Calculated properties

At the PET-OMat-S+D3(BJ) (machine-learned potential) level, 4H-SnS2 (+0.75% shear strain between [1-100] and [11-20]) shows an E_strain of 0.190 meV atom⁻¹ and a shear component of the stress tensor of 0.362 GPa. At the LDA level, BaAgInGa2 (space group Imm2) shows a formation energy of -0.4 eV atom⁻¹. At the r²SCAN level, Mg4PdAl (space group I422) shows a resistivity ρ at 300 K of 8 uOhm cm. At the PBEsol level, RbMg4P2As (space group P4/mmm) shows a bulk modulus B0 of 29 GPa. At the PBEsol level, Hf2S2SeTe (space group P3m1) shows a DOS within ~0.2 eV of EF of 0.236 states/eV per atom. At the LDA level, VNbSiGe (space group Pmm2) (on the lattice of TiNbSiGe) shows a DOS within ~0.2 eV of EF of 0.737 states/eV per atom and a ⟨vF⟩ of 4.392 10⁵ m/s. At the DD-PBE0 level, ZnGa2SeSTe2 (space group P1) shows a calculated smallest valence-to-conduction band gap at the same k-point of 2.033 eV. At the HSE06 level, Ca2Li2SeTeF2 (space group P4mm) shows a θD from the mean sound velocity of 339.9 K. At the PET-MAD-S 1.6 (machine-learned potential) level, K2Na2HgAs2 (space group R-3m) shows an elastic stiffness coefficient c11 of 30.80 GPa, an elastic stiffness coefficient c12 of 8.47 GPa, an elastic stiffness coefficient c13 of 10.41 GPa, an elastic stiffness coefficient c33 of 41.25 GPa and an elastic stiffness coefficient c44 of 0.18 GPa. According to PBEsol, In3GaP3Sb (space group Pmm2) has a Hill shear modulus of 30.16 GPa, a VRH Young's modulus of 77.67 GPa, a νH of 0.287, an empirically estimated Vickers hardness of 4.554 GPa, a polycrystalline longitudinal sound velocity of 4.482 km/s and a transverse elastic wave velocity in the polycrystal of 2.448 km/s. At the PBEsol level, RaSrBr4 (space group R-3m) (+1% biaxial strain in the (0001) plane) (remark: without LO-TO splitting) shows a highest optical phonon frequency at Γ of 120 cm⁻¹. According to PBEsol, InGa2P2As (space group Cm) (remark: doubtful) has an ε(0) of 14. According to r²SCAN, HfZn3 (space group I4/mmm) has an average volume per atom of 16 A^3/atom. At the PBEsol level, BaPdRhGe2 (space group I-4m2) shows a bulk modulus B0 of 60 GPa. According to MACE-MPA-0 (machine-learned potential), γ-CsPbI3 (space group Pnma) has an average volume per atom of 49 A^3/atom. Experiment gives it a volume of 44.39 Å³/atom (293 K, diffraction). According to vdW-DF2, AcSBr (space group P4/nmm) (+1.2% uniaxial strain along [001]) has an average volume per atom of 35 A^3/atom. At the r²SCAN level, cubic LaAlO3 (space group Pm-3m) shows an average volume per atom of 11 A^3/atom. Measurements on LaAlO3 (Pm-3m) find a volume of 11.11 Å³/atom (diffraction). According to r2SCAN+D3(BJ), Ba2AuCu (space group P4/mmm) has a formation energy of -0.3 eV atom⁻¹. At the r2SCAN+rVV10 level, Sc3CoAl3Ga2 (space group P-62m) shows a formation energy of -0.7 eV atom⁻¹. According to HSE06, MnP-type NiGe (+1% uniaxial strain along [001]) has a calculated energy band gap of 0.0 eV. At the PET-OMat-S (machine-learned potential) level, YRu2Sb2 (space group I4/mmm) shows a min. optical phonon freq. at Γ (imag. as negative) of 80.71 cm⁻¹. According to PBEsol, HfNb2N (space group P4/nmm) (+3% biaxial strain in the (001) plane) has a calculated energy band gap of 0.0 eV. According to r²SCAN, ZrTi2CuIn2 (space group I4/mmm) has a min. optical phonon freq. at Γ (imag. as negative) of 57.37 cm⁻¹. At the RS-DDH level, GeSiC2 (space group P-4m2) (+3% biaxial strain in the (001) plane, other dimensions held) shows a calculated smallest valence-to-conduction band gap at the same k-point of 2.559 eV. At the LDA level, NbRuPtPd (space group Pmmm) shows a DOS within ~0.2 eV of EF of 0.700 states/eV per atom and a ⟨vF⟩ of 3.489 10⁵ m/s. According to PBEsol+DMFT, Nb5In (space group P-62m) has a maximum long-time d-shell magnetic moment in the paramagnetic phase of 0.146 Bohr magnetons, a maximum instantaneous local moment of a d shell of 1.765 Bohr magnetons and a m*/m_band of 1.131. At the optB88-vdW level, ScInS2 (space group R-3m) shows an elastic stiffness coefficient c13 of 30.36 GPa, an elastic stiffness coefficient c33 of 103.8 GPa, an elastic stiffness coefficient c44 of 24.65 GPa, a νH of 0.265, a polycrystalline longitudinal sound velocity of 4.752 km/s and a transverse elastic wave velocity in the polycrystal of 2.689 km/s. At the vdW-DF-cx level, SnCl2 (space group C2/m) shows a min. optical phonon freq. at Γ (imag. as negative) of 35.09 cm⁻¹. According to PBEsol, AuSnSb (space group P213) has an average volume per atom of 24 A^3/atom. At the PET-MAD-S 1.6 (machine-learned potential) level, Zr3GaC (space group Pm-3m) shows a bulk modulus B0 of 129 GPa. At the r2SCAN+D3(BJ)+SOC level, Zr2VS2Se4 (space group P3m1) shows a calculated energy band gap of 0.0 eV. At the HSE06+D3 level, CaMgAsI (space group R-3m) (on the lattice of CaMgSbI) shows a calculated energy band gap of 2.5 eV.